First-principles data

When Cs2RbSr2Br7 (I4/mmm) is calculated with DFT-HSE06, the calculated smallest valence-to-conduction band separation at the same k-point is 5.46 eV and the calculated band-gap energy (incl. SOC) is 5.20 eV.

When francium rubidium chromium fluoride (Fr2RbCrF6) (Fm-3m) is calculated with DFT-HSE06, the calculated smallest valence-to-conduction band separation at the same k-point is 5.95 eV and the calculated band-gap energy (incl. SOC) is 5.91 eV.

When C24H24N10O8Zn (P-1) is calculated with r2SCAN+rVV10, the calculated smallest valence-to-conduction band separation at the same k-point is 2.40 eV.

We ran DFT-HSE06 on zirconium titanium fluoride (Zr3TiF15) (C2/c) and found that its calculated smallest valence-to-conduction band separation at the same k-point is 3.11 eV.

We ran DFT-HSE06 on C3H7N3O3S (P2_1/c) and found that its calculated smallest valence-to-conduction band separation at the same k-point is 6.41 eV and its calculated band-gap energy (incl. SOC) is 6.41 eV.

We ran DFT-HSE06 on cerium neodymium bromide (CeNdBr5) (P2_1/m) (remark: 4f levels left out) and found that its calculated smallest valence-to-conduction band separation at the same k-point is 1.17 eV.

We ran DFT-HSE06 on barium yttrium fluoride (BaYF5) (C2/c) and found that its calculated smallest valence-to-conduction band separation at the same k-point is 8.50 eV and its calculated band-gap energy (incl. SOC) is 8.47 eV.

When potassium thallium uranium bromide (KTl2UBr8) (P2/m) is calculated with DFT-HSE06, the calculated smallest valence-to-conduction band separation at the same k-point is 1.54 eV.

We ran DFT-HSE06 on Na2S2O6·2H2O (Pnma) and found that its calculated smallest valence-to-conduction band separation at the same k-point is 7.34 eV and its calculated band-gap energy (incl. SOC) is 7.34 eV.

We ran r2SCAN+rVV10 on potassium sodium iridium bromide (K2NaIrBr6) (R-3) and found that its calculated smallest valence-to-conduction band separation at the same k-point is 1.85 eV and its calculated band-gap energy (incl. SOC) is 1.69 eV.

When Cs3US4 (Cmmm) is calculated with DFT-HSE06, the calculated smallest valence-to-conduction band separation at the same k-point is 2.30 eV.

We ran DFT-HSE06 on Na3SnSiO7B (P2_1/m) and found that its calculated smallest valence-to-conduction band separation at the same k-point is 4.90 eV, its calculated band-gap energy (incl. SOC) is 4.90 eV and its calculated SOC-corrected minimum direct gap is 4.90 eV.

We ran DFT-HSE06 on Ca4GeN4 (P-1) and found that its calculated smallest valence-to-conduction band separation at the same k-point is 2.58 eV and its calculated band-gap energy (incl. SOC) is 2.58 eV.

We ran r2SCAN+rVV10 on sodium silver rhodium bromide (Na2AgRhBr6) (R3) and found that its calculated smallest valence-to-conduction band separation at the same k-point is 1.38 eV.

We ran DFT-HSE06 on lanthanum neptunium bromide (LaNpBr6) (P-6) and found that its calculated smallest valence-to-conduction band separation at the same k-point is 3.85 eV.

We ran DFT-HSE06 on cesium platinum oxide (CsPtO2) (Cmcm) and found that its calculated smallest valence-to-conduction band separation at the same k-point is 1.64 eV.

We ran DFT-HSE06 on C13H12Cl2N2OZn (P-1) and found that its calculated smallest valence-to-conduction band separation at the same k-point is 2.93 eV and its calculated band-gap energy (incl. SOC) is 2.90 eV.

When EuSeO3 (Pnma) is calculated with DFT-HSE06, the calculated smallest valence-to-conduction band separation at the same k-point is 1.79 eV.

When Sr3IO6 (R-3) is calculated with DFT-HSE06, the calculated smallest valence-to-conduction band separation at the same k-point is 2.41 eV, the calculated band-gap energy (incl. SOC) is 1.90 eV and the calculated SOC-corrected minimum direct gap is 2.41 eV.

We ran DFT-r2SCAN on calcium hafnium tungsten nitride (Ca3Hf3WN8) (R-3m) and found that its calculated smallest valence-to-conduction band separation at the same k-point is 0.77 eV and its calculated band-gap energy (incl. SOC) is 0.72 eV.

We ran DFT-HSE06 on bismuth magnesium zinc oxide (BiMgZnO4) (Imma) and found that its calculated smallest valence-to-conduction band separation at the same k-point is 1.01 eV and its calculated band-gap energy (incl. SOC) is 0.77 eV.

We ran DFT-HSE06 on CdBa2B6O12 (R-3) and found that its calculated smallest valence-to-conduction band separation at the same k-point is 6.73 eV and its calculated band-gap energy (incl. SOC) is 6.26 eV. Experiment gives it a band gap of 4.59 eV (powder, UV-vis-NIR diffuse reflectance).

We ran DFT-HSE06 on Fe(SO4)F (C2/c) and found that its calculated smallest valence-to-conduction band separation at the same k-point is 3.89 eV.

When scandium vanadium oxide (ScV2O6) (Cm) is calculated with GW (G0W0 from HSE06), the calculated smallest valence-to-conduction band separation at the same k-point is 2.39 eV, the calculated band-gap energy (incl. SOC) is 2.27 eV, the energy separation between the spin-up and spin-down valence band maxima is 2.41 eV, the energy separation between the spin-up and spin-down conduction band minima is 0.00 eV, the quasiparticle residue at the top of the valence band is 0.74 and the QP weight at the CBM is 0.74.

We ran DFT-HSE06 on mercury chromium selenide (HgCr2Se4) (Fd-3m) and found that its calculated smallest valence-to-conduction band separation at the same k-point is 0.66 eV. In the lab, it shows an optical gap of 0.84 eV (spinel, 298 K).

We ran r2SCAN+rVV10 on Li2CeI6 (P-31m) and found that its calculated smallest valence-to-conduction band separation at the same k-point is 0.95 eV and its calculated band-gap energy (incl. SOC) is 0.81 eV.

We ran DFT-HSE06 on AgGa3B4O12 (R32) and found that its calculated smallest valence-to-conduction band separation at the same k-point is 0.22 eV.

We ran r2SCAN+rVV10 on RbDyGeBr6 (P312) (remark: 4f levels left out) and found that its calculated smallest valence-to-conduction band separation at the same k-point is 3.77 eV.

When Am2Be2GeO7 (P-42_1m) is calculated with DFT-HSE06, the calculated smallest valence-to-conduction band separation at the same k-point is 3.15 eV.

We ran DFT-HSE06 on cesium lanthanum samarium sulfide (Cs3La2SmS6) (C2/m) (remark: 4f levels left out) and found that its calculated smallest valence-to-conduction band separation at the same k-point is 3.38 eV.

When strontium erbium sulfide (SrEr2S4) (Pnma) is calculated with DFT-HSE06 (remark: 4f levels left out), the calculated smallest valence-to-conduction band separation at the same k-point is 2.72 eV. Experiment gives it a band gap of 3.54 eV (orthorhombic).

We ran DFT-HSE06 on rubidium gold neptunium telluride (RbAuNpTe3) (Cmcm) and found that its calculated smallest valence-to-conduction band separation at the same k-point is 1.31 eV.